Computed values

DFT-PBEsol run on double perovskite CuSr2TeO6, +2.4% equibiaxial strain in (001) finished: maximum atom-resolved spin moment = 0.618 μB, E_strain = 6.659 meV/atom, average in-plane stress (tensile positive) = 2.596 GPa [experimental value: unstrained CuSr2TeO6 (I4/m): ordered moment = 0.69 μB (for Cu, at 1.5 K, by neutron diffraction)]
PBE+U run on Pt3VO4F3 in R3 finished: maximum atom-resolved spin moment = 0.000 μB
PBE+U run on FeCu3K4F12 in Amm2, No. 38 finished: maximum atom-resolved spin moment = 4.390 μB
DFT-r2SCAN run on Co3SrCs4F12 in P1, No. 1 finished: maximum atom-resolved spin moment = 2.760 μB
DFT-r2SCAN run on LiCoF4 in P21/c, -2% uniaxial strain along [100] (remark: not the ground state) finished: maximum atom-resolved spin moment = 3.052 μB, E_strain = 0.803 meV/atom, tension-positive uniaxial stress = -1.253 GPa [experimental value: LiCoF4 (P21/c): ordered moment = 3.62 μB (for Co, at 2 K, by neutron diffraction, on a powder)]
optB88-vdW run on alpha-Fe2O3 in R-3c (remark: doubtful: the run may have ended in a false, metastable or unconverged electronic or spin state) finished: maximum atom-resolved spin moment = 3.050 μB [experimental value: ordered moment = 4.9 μB (hematite, for Fe, bulk)]
DFT-r2SCAN run on MnCaCO5 in Cm, No. 8 finished: maximum atom-resolved spin moment = 3.320 μB
DFT-HSE06 run on CoCd2MgO4 in P3m1, No. 156 (remark: not the ground state) finished: maximum atom-resolved spin moment = 2.494 μB
WC run on MnBaO3 in P63mc, No. 186, +0.75% equibiaxial strain in (0001) finished: maximum atom-resolved spin moment = 2.700 μB [experimental value: unstrained MnBaO3 (hexagonal, P63/mmc): ordered moment = 3 μB (for Mn, 1.8 K)]
DFT-r2SCAN run on BaLaCo2O6 in P4/mmm, spins alternating (001) planes (remark: doubtful) finished: maximum atom-resolved spin moment = 1.870 μB
WC run on Fe2Co4InAl in R-3m finished: maximum atom-resolved spin moment = 2.768 μB
DFT-r2SCAN run on Ca2MnNiO5 in Ima2 finished: maximum atom-resolved spin moment = 2.980 μB